DFT results

[r²SCAN] BaMg2InGa (Fmm2): calculated band gap = 0.0 eV
[r²SCAN] Hg2OTe (Cm, monoclinic): ρ = 9.166 g/cm³, mean nearest-neighbor separation = 2.359 Å, a-axis length = 14.17 Å, unit-cell edge length b = 4.226 Å, cell length c = 6.797 Å, conventional unit-cell parameter β = 104.1 degrees
[SevenNet-0 (machine-learned potential)] NbSbP2O10 (P4mm, tetragonal): elastic Debye temperature θD = 584.5 K
[PBEsol] Zn4ScBa (Pmmm, orthorhombic): lowest optical phonon frequency at Γ (imaginary shown as negative) = 77.27 1/cm
[r²SCAN] Ti2NAs (P63/mmc), on the lattice of Ti2NP: resistivity ρ at 300 K = 22 μΩ-cm
[r2SCAN0] Pb2ZnSn3Se6 (C2/m), on the lattice of Pb2CdSn3Se6: calculated band gap = 1.3 eV
[HSE06] Ga2InZr (I-4m2, tetragonal): V/N = 19 Å³ per atom
[SevenNet-l3i5 (machine-learned potential)] PtSr2O4 (Cmmm, orthorhombic): bulk elastic modulus = 84 GPa
[DD-r2SCANH] calcium molybdate (P4/nbm, tetragonal): calculated minimum direct band gap = 5.475 eV; vs measured: CaMoO4 (I41/a): band gap = 4.76 eV (single crystal, optical absorption edge)
[HSE06] Mg4HgSSe4 (R3m, rhombohedral): E_form = -1.2 eV per atom
[PET-OMat-S (machine-learned potential)] Pt2Ta (Immm, orthorhombic): bulk elastic modulus = 246 GPa
[SOGGA11] InNbTi2 (P4/mmm, tetragonal): E_form = -0.2 eV per atom
[PBEsol] WMo2Hf3N6 (R32, rhombohedral): electronic DOS in a window of about ±0.4 eV centered on the Fermi energy = 0.424 states/eV per atom, maximum zone-centre vibrational frequency of the computational cell = 632.3 1/cm
[PET-OMat-S (machine-learned potential)] LaNaSSe (R3m, rhombohedral): VRH shear modulus G = 20.15 GPa, VRH Young's modulus = 50.59 GPa, stiffness matrix element C11 = 77.78 GPa, stiffness matrix element C12 = 24.45 GPa, stiffness matrix element C13 = 19.04 GPa, stiffness matrix element C33 = 43.57 GPa
[SCAN] LaFeF6 (Fm-3m): magnetization M = 0.6 Bohr magnetons per atom
[r²SCAN] AlAg3 (P-6m2, hexagonal): stiffness matrix element C13 = 76.92 GPa, stiffness matrix element C33 = 178.3 GPa, stiffness matrix element C44 = 33.33 GPa, Voigt-Reuss-Hill Poisson ratio ν_VRH = 0.343, vL (polycrystal) = 4.234 km s⁻¹, speed of sound (shear waves, polycrystal) = 2.070 km s⁻¹
[r2SCAN+rVV10] Sr2Al7GaS14 (P1) (remark: doubtful): electron band mass = 1.96 mₑ
[PBEsol] KRb2CsF4 (Imm2, orthorhombic), lattice parameters set to CsRb2AgF4 values: lowest optical phonon frequency at Γ (imaginary shown as negative) = -68.12 1/cm, direction-averaged optical dielectric constant = 2.255, n∞ (orientational average) = 1.502
[HSE12s+SOC] GaInSb2 (Pmm2, orthorhombic): electronic DOS in a window of about ±0.2 eV centered on the Fermi energy = 0.342 states/eV per atom
[HSE12s] Nb8Te3S (I4mm, tetragonal): calculated band gap = 0.0 eV
[PBEsol] CrGeS2 (R-3m, rhombohedral), lattice parameters set to CrSnS2 values: mean nearest-neighbor separation = 2.451 Å, average of the 2 shortest interatomic distances from the Ge site = 2.713 Å
[r²SCAN] Ba2Ni2SnSbGe4 (Amm2), on the lattice of Ba2Pt2SnSbGe4: electronic DOS in a window of about ±0.2 eV centered on the Fermi energy = 0.386 states/eV per atom
[PBEsol] AlKSbH (R3m, rhombohedral), under biaxial strain of +2% in the (0001) plane: strain-induced change in total energy = 5.061 meV atom⁻¹, average in-plane stress (tensile positive) = 1.571 GPa
[HSE12] Mg2SiO4 (Cmc21), +2.4% biaxial strain in the (001) plane: calculated band gap = 6.8 eV; vs measured: unstrained Mg2SiO4 (forsterite, Pnma): band gap = 8.4 eV (single crystal)